Simulation summary

| crystal | space group | method | result | lab value |
|---|---|---|---|---|
| O8SrV3 | C2/m | r2SCAN+U | energy of formation -2.6 eV per atom | - |
| Ga2VO4 | P4122 | r2SCAN+U+rVV10 | bulk modulus 207 GPa | - |
| AsCoHf2 | P21/m | r2SCAN | density 11.91 g/cm³; energy above competing phases 23 meV/atom; cohesive energy 5.84 eV/atom; states at Fermi level 0.51 per eV per atom | - |
| MnNi2Te3 | P63/mmc | r2SCAN | volume 21 Å³ per atom | - |
| AlHf3N2 | P63/mmc | r2SCAN | density 11.47 g/cm³; energy above competing phases 31 meV/atom; cohesive energy 6.79 eV/atom; states at Fermi level 0.28 per eV per atom | - |
| stoiberite (Cu5O10V2) | - | r2SCAN+U+rVV10 | energy of formation -1.4 eV per atom | - |
| B2Fe6Ge(1 1 1) slab | Immm | r2SCAN | work function 4.8 eV | - |
| Au3NaO4(1 1 0) slab | Pm-3n | r2SCAN | surface energy 0.5 J/m² | - |
| Magnéli phase O9Ti5 | - | HSE06 | net moment 0.0 μB per atom | - |
| Ce2PbH2 | I4/mmm | r2SCAN | net moment 0.0 μB per atom | - |
| SSe4Zn5 | I-4 | HSE06 | theoretical least direct gap 2.50 eV; theoretical band gap with spin-orbit coupling 2.37 eV; density 4.99 g/cm³; energy above competing phases 5 meV/atom | ZnS0.2Se0.8 (P63mc): band gap 2.84 eV (nanostructure, UV-vis absorption edge) |
| BiNi2O6Sc | R3 | r2SCAN | density 6.89 g/cm³; energy above competing phases 59 meV/atom; cohesive energy 5.03 eV/atom | - |